{"formula": "IrPtSi2", "sg": "P21/m", "xc": "PBE", "lattice constant a [Å]": 5.472, "lattice constant b [Å]": 3.582, "lattice constant c [Å]": 6.095, "density [g/cm³]": 12.33, "mean distance to the nearest neighbour [Å]": 2.423, "β of the conventional cell [°]": 90.72}
{"formula": "monoclinic Pb3Sn3S5Se", "sg": "Cm, No. 8", "case": "biaxially strained by -3% in the (001) plane", "xc": "LDA", "remark": "doubtful: the cells may differ in a second way, such as a distortion that only some of them made, so their differences needn't come from the stated change", "energy relative to the unstrained cell [meV/atom]": 13.35}
{"formula": "Cd2AsBr", "sg": "R3m", "xc": "PBE+D3", "volume [Å³ per atom]": 32}
{"formula": "1T-HfSe2", "sg": "P-3m1", "xc": "rev-vdW-DF2", "remark": "without LO-TO splitting", "highest zone-center phonon [cm⁻¹]": 215}
{"formula": "Mg2CdZnO4", "sg": "Pm", "case": "+2% biaxial strain in the (001) plane", "xc": "PBEsol", "longest distance from Mg to its first shell of neighbours [Å]": 2.028, "strain normal to the (001) plane [%]": -2.184}
{"formula": "Ga3AlP3As", "sg": "Cm", "case": "+3% biaxial strain in the (010) plane", "xc": "PBEsol", "lattice constant a [Å]": 13.28, "lattice constant b [Å]": 3.831, "lattice constant c [Å]": 6.939, "density [g/cm³]": 3.859, "mean distance to the nearest neighbour [Å]": 2.395, "shortest distance from Al to its first shell of neighbours [Å]": 2.392}
{"formula": "Te-I", "xc": "PBE+D3(BJ)", "volume [Å³ per atom]": 32, "observed": "volume 33.94 Å³/atom (diffraction)"}
{"formula": "Ga2O3", "sg": "R-3", "case": "+2.4% uniaxial strain along [0001]", "xc": "PBE", "computed smallest direct gap [eV]": 2.864, "observed": "unstrained Ga2O3 (β, C2/m): smallest direct gap 4.9 eV (ARPES)"}
{"formula": "NaCuNb2O6", "sg": "R3", "xc": "SevenNet-l3i5 (machine-learned potential)", "shear modulus (Hill average) [GPa]": 35.39, "Young's modulus (Hill average) [GPa]": 97.49, "elastic constant C11 [GPa]": 200.8, "elastic constant C12 [GPa]": 125.6, "elastic constant C13 [GPa]": 92.64, "elastic constant C33 [GPa]": 177.6}
{"formula": "trigonal Nb3VSe4Te4", "sg": "P3m1, No. 156", "case": "biaxially strained by +1% in the (10-10) plane", "xc": "PBEsol", "largest spin moment on one atom [μB]": 0.772}
{"formula": "trigonal Al5GaSb6", "sg": "P31m, No. 157", "xc": "PBE", "density [g/cm³]": 4.299, "mean distance to the nearest neighbour [Å]": 2.690, "lattice constant a [Å]": 7.599, "lattice constant c [Å]": 7.224, "mean distance from the Sb site to its 4 nearest neighbours [Å]": 2.694}
{"formula": "Sc2CrRh5B2", "sg": "P4/mbm", "xc": "PBE", "lattice constant a [Å]": 9.345, "lattice constant c [Å]": 3.076, "observed": "a = 9.352, c = 3.063 Å (298 K)"}
{"formula": "hexagonal TaMo3S8", "sg": "P-6m2, No. 187", "xc": "r2SCAN+D3(BJ)", "density of states within about 0.4 eV of the Fermi level [states/eV per atom]": 0.165}
{"formula": "HfZrS4", "case": "sheet, +1.5% biaxial strain in its plane", "xc": "MACE-MPA-0+D3(BJ) (machine-learned potential)", "energy relative to the unstrained cell [meV/atom]": 5.174, "mean in-plane stress, positive in tension [N/m]": 1.384}
{"formula": "tetragonal ordered Zr0.25Ti0.75S2", "sg": "P-4m2, No. 115", "xc": "PBEsol", "lowest optical phonon at the zone centre (negative if imaginary) [cm⁻¹]": -103.4}
{"formula": "monoclinic BiSbSeTe2", "sg": "C2/m, No. 12", "case": "+3% (100) biaxial strain, out-of-plane dimension fixed", "xc": "PBE+D3(BJ)", "mean distance to the nearest neighbour [Å]": 3.013, "shortest distance from Te to its first shell of neighbours [Å]": 2.978, "longest distance from Te to its first shell of neighbours [Å]": 3.119}